At the DFT (r2SCAN) level, Fe5Pt4Co in P4/mmm shows an atomic volume of 13.4 Å³/atom.
According to DFT-LDA, Tl4Bi3Sb in I4/mmm has an atomic volume of 28.5 Å³/atom.
According to MACE-MPA-0 (machine-learned potential), Mg2ZnHgSe4 in Cm (-2% uniaxial strain along [100]) has an atomic volume of 27.0 Å³/atom.
According to MS-B86bl, CrMn2Cu in Fm-3m (remark: doubtful) has an atomic volume of 13.4 Å³/atom.
At the PET-MAD-S 1.6 (machine-learned potential) level, Hg3SnSe2Br6 in C2/m shows an atomic volume of 32.7 Å³/atom.
At the PET-MAD-S 1.6 (machine-learned potential) level, K3RbHgP2 in R3m shows an atomic volume of 36.7 Å³/atom.
At the DFT (r2SCAN) level, Ti4Mo in I4/m shows an atomic volume of 16.8 Å³/atom.
At the DFT (PBEsol) level, PbBi2S4 in Cmcm shows an atomic volume of 25.4 Å³/atom. In the lab, PbBi2S4 (Pnma) shows a volume of 25.19 Å³/atom (diffraction).
According to DFT (PBEsol), MgBi2N in P63/mmc has an atomic volume of 21.6 Å³/atom.
At the DFT (r2SCAN) level, MgZn4S4Te in Imm2 shows an atomic volume of 21.9 Å³/atom.
At the SevenNet-0 (machine-learned potential) level, HfTi2Cr2N5 in R3m (-1.2% biaxial strain in the (10-10) plane) shows an atomic volume of 9.8 Å³/atom.
At the DFT (PBEsol) level, SmTi2FeN in P4/mmm (at 3 GPa) shows an atomic volume of 15.1 Å³/atom.
At the DFT (r2SCAN) level, YBa2Ag3O6 in P4/mmm (at 8 GPa) shows an atomic volume of 15.8 Å³/atom.
According to DFT (PBEsol), Ir2AgRu4 in Imm2 has an atomic volume of 14.0 Å³/atom.
At the PET-OMat-S (machine-learned potential) level, HfPdNi2Si4 in Pm (+2.4% uniaxial strain along [001]) shows an atomic volume of 14.0 Å³/atom.
At the r²SCAN+rVV10 level, TiRuBr6 in P-31m (+1% biaxial strain in the (0001) plane) shows an atomic volume of 27.6 Å³/atom.